With rVV10, we obtain for rhombohedral CoFe₆ (space group R-3m) (at a pressure of 3 GPa) an average volume per atom of 11.4 Å³/atom.
With DFT-PBEsol, we obtain for orthorhombic Mn₂LaSiN (space group Cmcm) (ε_[100] = -1.5%, uniaxial) an average volume per atom of 14.4 Å³/atom.
With DFT-PBEsol, we obtain for monoclinic calcium pyrotantalate (space group C2/m) an average volume per atom of 16.0 Å³/atom. As measured, Ca2Ta2O7 (Fd-3m) has a volume of 12.67 Å³/atom (diffraction).
Calculations on trigonal Al₂MgGeO₆ (space group P-3m1) ((0001)-plane biaxial strain: -0.8%) with r²SCAN+D3(BJ) yield an average volume per atom of 10.3 Å³/atom.
With DFT-PBEsol, we obtain for orthorhombic Ag₄NdLa₂Mg₄ (space group Immm) an average volume per atom of 24.1 Å³/atom.
Calculations on cubic InYb (space group Pm-3m) with TPSS yield an average volume per atom of 26.9 Å³/atom. In the lab, it shows a volume of 28.05 Å³/atom (diffraction).
Calculations on rhombohedral ReNb₆ (space group R-3) with GFN1-xTB (tight binding) yield an average volume per atom of 18.2 Å³/atom.
Calculations on C4H10N2O4 (space group P212121) with r²SCAN+rVV10 yield an average volume per atom of 7.7 Å³/atom. As measured, it has a volume of 8.11 Å³/atom (diffraction).